Simulation summary

At the DD-r²SCANH level, orthorhombic K<sub>2</sub>CaH<sub>3</sub>F (Immm) ((001) in-plane biaxial strain of -1%) shows a calculated energy band gap of 6.42 eV. According to r²SCAN, tetragonal ordered Hf<sub>0.5</sub>Ti<sub>0.5</sub>Zn (P4mm) (remark: without LO-TO splitting) has a highest phonon wavenumber at q = 0 (without LO–TO splitting) of 244 cm^-1. According to AM05, orthorhombic MgVO<sub>3</sub> (Cmcm) (-3% uniaxial deformation along [001], cell otherwise fixed) has a maximum site-projected spin moment of 0.969 Bohr magnetons. At the N12 level, Fr2BaPbF6 (R3) (remark: doubtful) shows a harmonic average of the effective mass of holes over crystal directions of 1.195 mₑ. According to HSE06, trigonal NaCu<sub>3</sub>O<sub>2</sub> (P-3m1) has a volume per atom of 16.5 Å^3/atom. At the PBEsol level, monoclinic Cu<sub>2</sub>InGaO<sub>4</sub> (P2/m) shows a calculated lowest direct bandgap of 0.613 eV. At the r²SCAN level, orthorhombic Y<sub>2</sub>Rh<sub>2</sub>Sb (Immm) shows an electron-phonon coupling constant λ of 0.372 and a mean free path l<sub>e</sub> of conduction electrons at 300 K of 5.969 nm. According to PET-OMAD-S (machine-learned potential), LiAlTe2 (P-3m1) (remark: without LO-TO splitting) has a highest phonon wavenumber at q = 0 (without LO–TO splitting) of 328 cm^-1. At the PET-OMAD-S (machine-learned potential) level, orthorhombic AgAlSTe (I2<sub>1</sub>2<sub>1</sub>2<sub>1</sub>) shows an E<sub>form</sub> of -0.48 eV/atom. At the HSE06 level, monoclinic Cd<sub>2</sub>Zn<sub>2</sub>S<sub>3</sub>Se (Pm) shows a calculated energy band gap of 2.38 eV. According to PBE0, tetragonal B<sub>2</sub>NP (P-4m2) (under an applied pressure of 4 GPa) has a calculated lowest direct bandgap of 2.087 eV. According to r²SCAN, monoclinic WTi<sub>4</sub> (C2/m) (constrained to the WMo<sub>4</sub> lattice) has an average nearest-neighbor distance of 2.655 angstrom and an average Ti-site bond length (8 nearest neighbors) of 2.761 angstrom. According to PBEsol+SOC, AuCoPd2As2 (P-4m2) has a calculated energy band gap of 0.00 eV. According to r²SCAN, LaPtGe3 (I4mm) has a volume per atom of 20.3 Å^3/atom. According to HSE06, tetragonal copper aluminum ditelluride (I-42d) ((001) in-plane biaxial strain of -0.8%) (remark: without LO-TO splitting) has a highest phonon wavenumber at q = 0 (without LO–TO splitting) of 329 cm^-1. According to r²SCAN, rhombohedral CsLi<sub>2</sub>P (R-3m) has a volume per atom of 25.5 Å^3/atom. At the PBEsol level, Na2CuSbS4 (I-42m) (remark: without LO-TO splitting) shows a highest phonon wavenumber at q = 0 (without LO–TO splitting) of 338 cm^-1. According to HSE06, L12 Ag<sub>3</sub>In (strained +3.38% in shear between [001] and [110]) has a wavenumber of the lowest-lying optical phonon at the Brillouin zone centre (negative if imaginary) of 89.44 cm^-1. According to PBEsol, tetragonal Zr<sub>2</sub>Ge (I4/mcm) has a wavenumber of the lowest-lying optical phonon at the Brillouin zone centre (negative if imaginary) of 130.6 cm^-1 and a mean free path l<sub>e</sub> of conduction electrons at 300 K of 8.852 nm. According to r²SCAN+rVV10, cubic ZrV<sub>4</sub>W (F-43m) (under an applied pressure of 3 GPa) has a volume per atom of 14.8 Å^3/atom. When unstrained MnCo2Al (Fm-3m) is measured, the saturation moment per atom is 1 μB. At the r²SCAN level, full-Heusler MnCo<sub>2</sub>Al ((111) in-plane biaxial strain of +2.4%) shows a net magnetization of 1.06 μ_B/atom. According to HSE06, HfTi4VN6 (P4/mmm) has a calculated energy band gap of 0.00 eV. At the LDA level, trigonal RbMgSbI<sub>6</sub> (P312) shows a calculated lowest direct bandgap of 2.496 eV. When unstrained SnO2 (P42/mnm) is measured, the volume is 11.91 Å³/atom (diffraction). At the rigid-ion Morse (force field) level, pyrite-type tin dioxide (Pa-3) (uniaxial [111] strain of -0.5%) shows a volume per atom of 11.1 Å^3/atom. At the rSCAN level, monoclinic Al<sub>2</sub>GaB<sub>2</sub>P<sub>5</sub> (Cm) shows a calculated energy band gap of 0.76 eV. At the PBEsol level, tetragonal Zr<sub>2</sub>WIn (P4/mmm) shows a DOS within ~0.2 eV of E<sub>F</sub> of 0.598 states/eV per atom, a mean Fermi velocity ⟨v<sub>F</sub>⟩ of 4.083 10⁵ m/s, a polycrystalline shear modulus in the Voigt-Reuss-Hill approximation of 52.96 GPa, a Young's modulus (Voigt–Reuss–Hill average) of 140.1 GPa, a single-crystal elastic constant C11 of 213.3 GPa and a single-crystal elastic constant C12 of 106.0 GPa. At the HSE06 level, monoclinic GeSi<sub>5</sub> (P2/m) shows a calculated energy band gap of 1.12 eV. As measured, CdO (rocksalt, Fm-3m) has a highest zone-centre phonon of 262 cm⁻¹ (infrared measurements). According to PET-OMAD-S (machine-learned potential), hexagonal cadmium oxide (P6<sub>3</sub>/mmc) (remark: without LO-TO splitting) has a highest phonon wavenumber at q = 0 (without LO–TO splitting) of 370 cm^-1. According to PBEsol, rhombohedral InGa<sub>2</sub>Al<sub>2</sub>P<sub>5</sub> (R3m) has an electron effective mass of 0.38 mₑ. According to GAM, cubic KBaTa<sub>2</sub>O<sub>6</sub> (Fm-3m) has a DOS within ~0.2 eV of E<sub>F</sub> of 0.185 states/eV per atom. At the PBEsol level, hexagonal FeGe (P6/mmm) (+3% biaxial strain in the (10-10) plane) shows a wavenumber of the lowest-lying optical phonon at the Brillouin zone centre (negative if imaginary) of 123.3 cm^-1. At the r²SCAN level, omeiite (OsAs2) (Pnnm) shows an E<sub>form</sub> of -0.30 eV/atom.